SnS [I4/m], (100) surface, 16.6 Å film / rev-vdW-DF2 (remark: doubtful: it includes the strain energy of another functional's geometry) / surface energy per unit area 0.16 J/m^2
Rh2PtCuAl8 [C222], neutral Cu-on-Pt antisite, 48-atom cell / HSE06 / electronic DOS in a window of about ±0.4 eV centered on the Fermi energy 0.330 states/eV per atom
Sn4As3S [Cmmm] / optPBE-vdW / electronic DOS in a window of about ±0.4 eV centered on the Fermi energy 0.433 states/eV per atom
TiNb4Ge3(101) [I4/mcm], 6.7 Å thick layer / r2SCAN / workfunction 3.94 eV
KRbAg2O4 [Amm2] / r2SCAN / ΔH_f -0.80 eV/atom
TiNi3Zn2(10-10) [P-3m1], 10.6 Å thick layer / BEEF-vdW (remark: doubtful: it includes the strain energy of another functional's geometry) / surface energy per unit area 1.90 J/m^2
KTlCl4(001) [I4_1/a], 7.5 Å thick layer / PBEsol / surface energy per unit area 0.08 J/m^2
Nb5Se4 [I4/m], point defect La_Nb (7-fold site), substituted fraction x = 1/15 / r2SCAN / electronic DOS in a window of about ±0.4 eV centered on the Fermi energy 0.511 states/eV per atom
LaNiO2 [P4/mmm], point defect Cr_Ni, substituted fraction x = 1/8 / HSE06 / electronic DOS in a window of about ±0.4 eV centered on the Fermi energy 0.074 states/eV per atom / spin polarization near the Fermi level -34.45 % / net μ_spin per cell 2.727 μ_B / largest single-site spin moment (m_max) 2.955 μ_B
WNiGe [Pnma] / LDA (remark: doubtful: it includes the strain energy of another functional's geometry) / ΔH_f -0.10 eV/atom
MgRh2BiO6 [R3] / SCAN (remark: doubtful: the average over energy may be far from the value at the Fermi level itself, and can even change the other way) / electronic DOS in a window of about ±0.4 eV centered on the Fermi energy 0.270 states/eV per atom
V3PN(110) [Cmcm], 8.8 Å thick layer / PBEsol / electronic DOS in a window of about ±0.2 eV centered on the Fermi energy 0.863 states/eV per atom
MoNi2 [Cmcm] / PBEsol / θ_D from the mean sound velocity 454.9 K
ScNiCu [I4mm], point defect Pt_Cu, substituted fraction x = 1/9 / r2SCAN+rVV10 / electronic DOS in a window of about ±0.4 eV centered on the Fermi energy 0.683 states/eV per atom
lanthanum scandate (LaScO3) [R-3] / mTASK / calculated band gap 5.66 eV; vs experiment: LaScO3 (Pnma): band gap 6.0 eV (onset of optical conductivity)
TaW6 [I4/mmm] / r2SCAN / lattice constant a 3.182 Å / length of lattice vector c 22.34 Å / theoretical density 18.85 g/cm³ / average nearest-neighbour interatomic distance 2.742 Å / smallest interatomic separation 2.733 Å